Simulation summary

Within r²SCAN, Nd(IO3)3 (P21/c) (remark: 4f levels left out) is found to have a calculated rate of change of the minimum vertical gap with the natural logarithm of volume of 3.50 eV and a K of 35.7 GPa. Ba3Mo2O8 (C2) was studied in r2SCAN+U, where its calculated rate of change of the minimum vertical gap with the natural logarithm of volume equals -1.03 eV, its normalized volume derivative of the magnetic moment, (V/M)(dM/dV) equals 0.07 and its K equals 55.5 GPa. SiTe (Cmc21) was studied in r2SCAN+rVV10, where its calculated rate of change of the minimum vertical gap with the natural logarithm of volume equals -1.83 eV and its K equals 23.1 GPa. Within r²SCAN, MgCuAs (Pnma) is found to have a calculated rate of change of the minimum vertical gap with the natural logarithm of volume of -4.75 eV and a K of 86.9 GPa. Zn2NF (Pna2_1) was studied in r²SCAN, where its calculated rate of change of the minimum vertical gap with the natural logarithm of volume equals -1.00 eV and its K equals 38.9 GPa. CsYZnTe3 (Cmcm) was studied in r2SCAN+rVV10, where its calculated rate of change of the minimum vertical gap with the natural logarithm of volume equals 1.01 eV and its K equals 21.5 GPa. ZnBeSe2 (R3m) was studied in r²SCAN, where its calculated rate of change of the minimum vertical gap with the natural logarithm of volume equals -4.62 eV and its K equals 70.9 GPa. Measurements on MoS2 (P63/mmc) find a bulk modulus of 53.4 GPa (powder, energy-dispersive synchrotron XRD in a diamond anvil cell). Within r2SCAN+rVV10, MoS2 (P-6m2) is found to have a calculated rate of change of the minimum vertical gap with the natural logarithm of volume of -0.63 eV and a K of 36.1 GPa. CsCO (I4/mmm) was studied in r²SCAN, where its calculated rate of change of the minimum vertical gap with the natural logarithm of volume equals -5.96 eV and its K equals 29.5 GPa. Within r2SCAN+U, La5MnOs3O16 (P-1) is found to have a calculated rate of change of the minimum vertical gap with the natural logarithm of volume of 1.41 eV, a normalized volume derivative of the magnetic moment, (V/M)(dM/dV) of 0.63 and a K of 150 GPa. Within r2SCAN+rVV10, TlHoSe2 (R-3m) (remark: 4f levels left out) is found to have a calculated rate of change of the minimum vertical gap with the natural logarithm of volume of 0.76 eV and a K of 47.1 GPa. Within r2SCAN+rVV10, ZrSnS4 (Pmn2_1) is found to have a calculated rate of change of the minimum vertical gap with the natural logarithm of volume of 3.28 eV and a K of 26.5 GPa.